DFT results

Cu₄Si in I4/m, #87 by PBEsol => volume 11.5 Å³/atom
PbCd3S3Te in R3m by PBEsol => volume 28.6 Å³/atom
Pd₅Al in P4/mmm, #123 by r2SCAN => volume 14.6 Å³/atom
orthorhombic CaTiO₃ in Pnma, #62 by MACE-MPA-0 (machine-learned potential) => volume 11.5 Å³/atom; vs experiment: volume = 11.18 Å³/atom (298 K, diffraction)
In₂Ga₃P₄Sb in Cm, #8, -2.4% strain applied along the [010] axis by PBEsol => volume 23.3 Å³/atom
Cu₃AgHf₂S₄Se₂ in P1, #1 by r2SCAN => volume 21.7 Å³/atom
Ir₄Zn₃Si in I4/mmm, #139 by vdW-DF-cx => volume 13.3 Å³/atom
Sr₂AuAsO₆ in C2/m, #12, (010) biaxial strain, ε = +0.75% by r2SCAN => volume 13.4 Å³/atom
V₇Rh in I4/mmm, #139, (001) biaxial strain, ε = -1% by rMS-RPBEl => volume 13.1 Å³/atom
Ca₂BiInS₅ in Cmc2₁, #36, under an applied pressure of 2 GPa by CHGNet 0.3.0 (machine-learned potential) => volume 22.8 Å³/atom
C₂H₂N₂S₂ in Pbca, #61, under an applied pressure of 4.5 GPa by HSE06+D3(BJ) => volume 11.4 Å³/atom; vs experiment: C2H2N2S2 (Pbca) at ambient pressure: volume = 14.53 Å³/atom (296 K, diffraction)
AgCu2GaTe4 in Amm2 by r2SCAN => volume 27.6 Å³/atom
Ba₂YAgO₄ in P4/mmm, #123 by LDA => volume 19.1 Å³/atom
rock salt CdTe by PET-MAD-S 1.6 (machine-learned potential) => volume 28.2 Å³/atom; vs experiment: CdTe (F-43m): volume = 34.01 Å³/atom (diffraction)
TiTaGaC in P3̄m1, #164 by r2SCAN => volume 13.9 Å³/atom
Cs2FeBrF6 in I4/mmm, -1.2% uniaxial strain along [110] by MACE-MPA-0 (machine-learned potential) => volume 20.5 Å³/atom